Computed values

Compound & Symmetry & System & Theory & V/N [A^3/atom] & experiment \\
\hline
Ga6AlBN4As4 & P1 & +3% biaxial strain in the (001) plane & PET-OMat-S+D3(BJ) (machine-learned potential) & 16 & - \\
Ni2Co3RuSi4 & C2/m & - & DFT-PBEsol & 12 & - \\
orthorhombic copper germanium selenide & Imm2 & - & DFT-PBEsol & 21 & Cu2GeSe3 (Cc): volume 21.48 Å³/atom (293 K, diffraction) \\
MnNi5Fe2 & I4/mmm & (001) biaxial strain, ε = -1% & MEAM (force field) & 11 & - \\
Ba2ZnS3 & Pnma & - & r2SCAN+rVV10 & 26 & volume 26.74 Å³/atom (diffraction) \\
ordered CdS0.25Se0.5Te0.25 & P-4m2 & - & PET-OMAD-S+D3(BJ) (machine-learned potential) & 28 & - \\
YCu & Cmcm & - & DFT-PBEsol & 21 & - \\
Ti3Sn & Pm-3m & - & DFT-HSE06 & 18 & - \\